Simulation summary

A B-on-C substitution (B_C) in hexagonal Y2CN2O2 (space group P6_3/mmc, no. 194) (1 out of 6) was studied in r2SCAN, where its a-axis lattice constant equals 3.706 Å, its unit-cell parameter c equals 16.43 Å, its mean dopant–neighbour distance over the 2 closest atoms equals 1.329 Å and its volumetric strain based on volume per atom equals 0.327 %.

A sheet of ZrMo2Se4Te2 (space group Cm) (2 layers) was studied in HSEsol, where its calculated band-gap energy equals 0.00 eV.

As measured, GdVO4 (I41/amd) has a = 7.18, c = 6.33 Å (powder XRD). Within PBEsol, tetragonal gadolinium vanadate (GdVO4) (space group I4_1/amd, no. 141) is found to have an a-axis lattice constant of 7.190 Å and a unit-cell parameter c of 6.300 Å.

A neutral Cd vacancy in K2CdSn (space group Cmcm) (32-atom cell, from the pure elements) was studied in LDA, where its ΔE_f equals 1.28 eV.

Within r2SCAN, the (010) surface of LaCrS3 (space group Pnma) (7.5 Å film) is found to have an ionization potential of 5.36 eV.

Within HSE06, the rhombohedral Mg2Zn3S3Te2(11-20) surface (space group R3m, no. 160) (6.1 Å thick layer) is found to have a calculated band-gap energy of 3.14 eV.

Within PET-OMAD-S (machine-learned potential), a neutral Ta vacancy defect (Vac_Ta) in tetragonal Ta2Nb5 (space group I4/mmm, no. 139) (35-atom simulation cell, Nb-rich chemical potentials) is found to have a ΔE_f of 2.83 eV.

Within PBEsol, an Y-on-Ti substitution (Y_Ti) (13-fold site) in rhombohedral Ti2Fe3As2 (space group R3m, no. 160) (x_Y = 25%) (remark: doubtful: this method may have relaxed the cell to another structure than the given one) is found to have a total spin moment per cell of 0.291 μ_B and a highest spin moment of any atom of 0.232 μ_B.

A (010) surface slab of Fe5Ni (≈15-Å-thick layer, film plane {110} in the underlying cubic frame, outermost Fe exchanged for Cr) was studied in PBEsol (remark: doubtful), where its density of states N(E) averaged over approximately E_F ± 0.2 eV equals 1.288 states/eV per atom, its spin polarization around the Fermi energy equals -0.86 % and its highest spin moment of any atom equals 1.920 μ_B.

Si substituting for Sb in K4Cu2SbBi (space group Amm2) (1 in 4) was studied in DD-RSH-CAM, where its total spin moment per cell equals 1 μ_B and its highest spin moment of any atom equals 0.188 μ_B.

the monoclinic AgZnGaS3(0 1 0) surface (space group Cm, no. 8) (7.6 Å thick layer) was studied in HSE06, where its E_surf equals 0.34 J m-2.

Within MACE-MPA-0 (machine-learned potential), a neutral Cu vacancy defect (Vac_Cu) (site 2 of 2) in triclinic MgCu2P2O8 (space group P1, no. 1) (26-atom supercell, elemental reference states) is found to have a ΔE_f of 2.62 eV.

A Li-on-Nb substitution (Li_Nb) in WC-type niobium nitride (1 out of 18) was studied in r2SCAN, where its a-axis lattice constant equals 2.955 Å, its unit-cell parameter c equals 2.849 Å, its mean dopant–neighbour distance over the 6 closest atoms equals 2.289 Å and its volumetric strain based on volume per atom equals -0.799 %.

Within PBEsol, the hexagonal Ta2CN(11-20) surface (space group P-6m2, no. 187) (4.5 Å thick layer) is found to have a calculated band-gap energy of 0.00 eV.

the monoclinic Ge3Se4(1 1 0) surface (space group C2/m, no. 12) (14.3 Å thick layer) was studied in PBEsol, where its E_surf equals 0.27 J m-2.

Within TM, the orthorhombic Sc2Co2Si(1 0 0) surface (space group Immm, no. 71) (5.6 Å thick layer) is found to have a WF of 3.74 eV.

Within SG4, a two-dimensional crystal of monoclinic Bi2Sb4SeTe8 (space group C2/m, no. 12) (number of layers: 2) is found to have an ionization potential of 4.78 eV.

Within HSE06, orthorhombic TaNb3O8 (space group Immm, no. 71) (remark: doubtful: it includes the strain energy of another functional's geometry) is found to have a formation energy of -2.62 eV/atom.

Within PBEsol, a neutral La vacancy defect (Vac_La) in tetragonal LaSc2Ga2 (space group I4/mmm, no. 139) (25-atom supercell) is found to have a density of states N(E) averaged over approximately E_F ± 0.4 eV of 1.140 states/eV per atom.

Within vdW-DF2, the rhombohedral Fe4CoAl2(0001) surface (space group R-3m, no. 166) (5.8 Å thick layer) is found to have an E_surf of 2.17 J m-2.

Within r2SCAN-L, neutral C on the Si site (C_Si) (4-fold site) in monoclinic GeSi4C4Sn (space group Cm, no. 8) (30-atom supercell) (remark: doubtful: the cells may differ in a second way, such as a distortion that only some of them made, so their differences needn't come from the stated change) is found to have a density of states N(E) averaged over approximately E_F ± 0.4 eV of 0.097 states/eV per atom.

Within HSEsol, an In-on-Ga substitution (In_Ga) in monoclinic GaAl2Sb3 (space group P2, no. 3) (1 out of 4) is found to have a calculated width of the largest electronic gap close to E_F of 1.180 eV and a calculated HOMO-LUMO gap of 1.180 eV.

Within r2SCAN, a P-on-B substitution (P_B) in tetragonal ditungsten boride (W2B) (space group I4/mcm, no. 140) (1 out of 8) is found to have a substitution energy of 0.89 eV.

A C-on-S substitution (C_S) in trigonal La3Bi2S (space group P-3m1, no. 164) (1 out of 4) was studied in HSE06, where its substitution energy equals 5.09 eV.

Within HSE06, orthorhombic La6Ag6BiSb5 (space group Cmc2_1, no. 36) (far configuration) (remark: doubtful: it includes the strain energy of another functional's geometry) is found to have a pairwise interaction energy ΔE_int (positive = repulsive) of -0.011 eV.

Within sX-LDA, the cubic RhSbS(0 0 1) surface (space group P2_13, no. 198) (6.0 Å thick layer) is found to have an electron affinity χ of 4.63 eV.

Within r2SCAN, the orthorhombic Ta3V2Mo3(0 1 0) surface (space group Immm, no. 71) (6.7 Å thick layer) is found to have an E_surf of 2.86 J m-2.

An Au-on-Cu substitution (Au_Cu) in tetragonal Nb2Ni9Cu (space group P4/mmm, no. 123) (1 out of 4) was studied in PBEsol, where its density of states N(E) averaged over approximately E_F ± 0.4 eV equals 0.631 states/eV per atom.

Within v2-sregTM, tetragonal Ni3Ga2Al (space group P4/mmm, no. 123) is found to have a density of states N(E) averaged over approximately E_F ± 0.2 eV of 0.432 states/eV per atom.

A neutral Na vacancy defect (Vac_Na) in triclinic NaAuPbTe2 (space group P-1, no. 2) (30-atom supercell) was studied in r2SCAN, where its avg. 1NN radial relaxation around the defect (+ outward, − inward) equals -0.022 Å and its max. displacement of host atoms equals 0.179 Å.

A neutral Zn-on-Hg antisite in CdHg2ZnTe4 (space group P-42m) (32-atom cell, from the pure elements) was studied in PBEsol+D3(BJ) (remark: doubtful: it includes the strain energy of another functional's geometry), where its ΔE_f equals -0.06 eV.

Y2IrNi (space group Fm-3m) was studied in HSE06, where its calculated band-gap energy equals 0.00 eV.